Within PBEsol+D3, rhombohedral K2PbSe2O8 (R-3m, #166) ((11-20) plane strained biaxially by -0.8%) is found to have an elastic strain energy of 0.500 meV atom⁻¹ and a direction-averaged in-plane stress σip (positive for tension) of -0.666 GPa.
TaV2SiC4 (P3m1) (+2% biaxial strain in the (10-10) plane) was studied in HSE06, where its electronic density of states near the Fermi level (within about 0.2 eV) equals 0.426 states/eV per atom, its elastic strain energy equals 11.35 meV atom⁻¹ and its direction-averaged in-plane stress σip (positive for tension) equals 7.672 GPa.
rhombohedral InGa3P3As (R3m, #160) was studied in MS0 (remark: doubtful: the differences between the cells may be largely numerical noise or rounding), where its calculated minimum direct band gap equals 0.686 eV.
Within HSE06, Cu3Au-type VIr3 (pressure: 6 GPa) is found to have a calculated electronic band gap of 0.0 eV.
L21 MnRh2Sb was studied in SevenNet-l3i5 (machine-learned potential), where its mean atomic volume equals 16 Å³/atom.
rhombohedral Li2SnI6 (R-3, #148) was studied in HSE06+D3, where its lowest zone-center optical phonon frequency (negative if imaginary) equals 46.15 cm-1.
ZrCu3S4 (P-43m) (on the lattice of TiCu3S4) was studied in LDA (remark: doubtful: the average over energy may be far from the value at the Fermi level itself, and can even change the other way), where its electronic density of states near the Fermi level (within about 0.2 eV) equals 0.813 states/eV per atom.
rhombohedral TiMoS4 (R3m, #160) (under uniaxial strain of -0.8% in the [1-100] direction) was studied in r²SCAN+D3(BJ), where its mean transverse normal strain equals 0.184 %.
Within rVV10, trigonal ZrPt2S5Se (P3m1, #156) (remark: without LO-TO splitting) is found to have a highest phonon wavenumber at q = 0 (without LO–TO splitting) of 328 cm-1.
orthorhombic Fr2Rb6Te3Se (Fmm2, #42) was studied in r2SCAN, where its mean high-frequency relative permittivity equals 3.294 and its direction-averaged n(0) equals 1.815.
orthorhombic ordered TiGe0.5Si1.5 (Pmm2, #25) was studied in r2SCAN, where its electronic density of states near the Fermi level (within about 0.2 eV) equals 0.432 states/eV per atom, its direction-averaged Drude plasma frequency equals 5.959 eV and its direction-averaged resistivity scaling figure of merit (ρ0λ) equals 9.919 10⁻¹⁶ Ω m².
tetragonal CaTi2Ir2 (I4/mmm, #139) was studied in HSE06, where its electronic density of states near the Fermi level (within about 0.2 eV) equals 0.574 states/eV per atom.
Sn2GeSSe5 (P3m1) was studied in LDA (remark: without LO-TO splitting), where its highest phonon wavenumber at q = 0 (without LO–TO splitting) equals 310 cm-1.
Within r2SCAN, MgPd5Se (P4/mmm) is found to have an electronic density of states near the Fermi level (within about 0.2 eV) of 0.313 states/eV per atom.
Ga3Al2As3P2 (Cm) was studied in r²SCANh, where its calculated electronic band gap equals 2.2 eV.
Experimentally, ZnP2 (P43212) has a shear modulus of 39.3 GPa (by ultrasound, on a single crystal). Experimentally, ZnP2 (α, P41212) has a Debye temperature of 465 K. Within PET-OMat-S+D3(BJ) (machine-learned potential), orthorhombic ZnP2 (Pna2_1, #33) is found to have a G_VRH of 42.98 GPa, a modulus of elasticity (Hill average) of 108.2 GPa, a VRH Poisson's ratio of 0.259, a polycrystalline longitudinal elastic wave velocity vl of 6.026 km/s, a polycrystalline transverse sound velocity of 3.439 km/s and a ΘD (elastic) of 423.5 K.